compound, symmetry, theory, result, measured
Fe2IrPt9, #123, DFT-r2SCAN, atomic volume 15 Å^3/atom, -
Sr2Br3Cl, #12, DFT-HSE06, calculated E_gap 5.8 eV, -
Ba3HfF10, #63, DFT-r2SCAN, valence-band separation E_v1 − E_v2 0.00 eV, -
Ba4CaS5, #166, r²SCAN+rVV10, effective mass of holes in the a–b plane 1.6 m_0; hole effective mass along c 1.8 m_0, -
LiCu5Br6, #156, r²SCAN+rVV10, effective mass of holes in the a–b plane 1.4 m_0, -
AgPdAs2O7, C2, DFT-r2SCAN, E(VB) − E(VB−1) in the spin channel of the valence-band maximum 0.14 eV, -
ScZr3Pd12, P4/mmm, DFT-r2SCAN, R at λ = 450 nm 68 %; R at λ = 550 nm 64 %; R at λ = 633 nm 61 %; R at λ = 650 nm 60 %, -
YB2C2, #140, DFT-r2SCAN, B_0 183 GPa, YB2C2 (P4/mbm): bulk modulus = 116 GPa (polycrystal)
Ba2ScGaS5, Cmc21, r²SCAN+rVV10, magnitude of the Ga quadrupole coupling constant 19.8 MHz; maximum gallium nuclear quadrupole resonance (NQR) frequency 10.4 MHz, -
La2Cu4ZnSn, #164, DFT-r2SCAN, DOS at E_F with SOC 0.66 per eV per atom, -
Hf4Al2CN, #164, DFT-r2SCAN, occupation n_2p per N atom 4.0; normalized first moment of the occupied N 2p projected density of states about E_F -5.74 eV, -
YCoSn3, I4mm, DFT-r2SCAN, average interband ε₂ between 800 and 2500 nm 39, -
Rh2ZnAl, Fm-3m, DFT-r2SCAN, σ_abs/V for a small spherical nanoparticle in water at λ = 400–700 nm 18 μm²/μm³; σ_abs/V for a small spherical nanoparticle in water at λ = 700–1350 nm 7.7 μm²/μm³, -
CuMg(SeO3)2, C2/m, r²SCAN+U, calculated E_gap 2.2 eV, -
LaCrAl11, C2/m, DFT-r2SCAN, G 48.2 GPa; Young's modulus E 121 GPa; negative ratio of transverse to axial strain 0.26; ρ 3.60 g cm⁻³; bulk modulus (K) 83.3 GPa; universal anisotropy factor A_U 0.31, -
Cs4ThO4, #12, r²SCAN + SOC, spin-orbit-induced spin splitting in the valence band 0.00 meV; VB spin-splitting coefficient α 0.00 eV Å; conduction-band spin splitting 0.00 meV; coefficient α of the linear-in-k spin splitting in the conduction band 0.00 eV Å, -
HfZrCSb, #164, DFT-r2SCAN, (ρλ)_max (worst transport axis) 19.3 ×10⁻¹⁶ Ω m², -
LaYAu2Ge2, P3m1, DFT-r2SCAN, electric field gradient V_zz at La -0.47 ×10²¹ V/m²; lanthanum electric field gradient (EFG) asymmetry parameter 0.00; magnitude of the La quadrupole coupling constant 2.37 MHz; maximum lanthanum nuclear quadrupole resonance (NQR) frequency 0.507 MHz; electric field gradient V_zz at Y 0.48 ×10²¹ V/m²; yttrium electric field gradient (EFG) asymmetry parameter 0.00, -
HfCuSi, P4/nmm, DFT-r2SCAN, "intraband plasma frequency 5.09 eV; rms Fermi velocity ⟨v_F²⟩^(1/2) 6.93 ×10⁵ m/s; ρ·λ 13.4 ×10⁻¹⁶ Ω m²; ħω_p,min 5.05 eV; largest principal value of ω_p 5.11 eV; figure of merit ρλ along the optimal transport axis 12.7 ×10⁻¹⁶ Ω m²", -
Pb2CuPuO8, #12, DFT-r2SCAN, magnetic moment per atom 0.0 μ_B/atom, -
NiV2(PO4)3, #2, r²SCAN+U shifted to the HSE06 gap, refractive index extrapolated to infinite wavelength 2.06; high-frequency dielectric constant 4.22; n at 589 nm 1.36; zero-frequency electronic birefringence Δn(0) 0.255; birefringence at 589 nm 0.857; direct absorption onset at α = 1 μm⁻¹ 1.41 eV, -
Ba2NiUO6, #225, r²SCAN+U, average QTAIM atomic volume of Ba 22.3 Å^3; average QTAIM atomic volume of Ni 8.9 Å^3; average QTAIM atomic volume of U 13.5 Å^3; average QTAIM atomic volume of O 13.1 Å^3, -
BaSr2Ga, I4/mmm, DFT-r2SCAN, average QTAIM atomic volume of Ba 36.9 Å^3; average QTAIM atomic volume of Sr 45.6 Å^3; average QTAIM atomic volume of Ga 49.1 Å^3, -
β-SnSe, #63, GW (G0W0 from HSE06), calculated E_gap 0.7 eV, SnSe (orthorhombic distorted rocksalt): band gap = 0.9 eV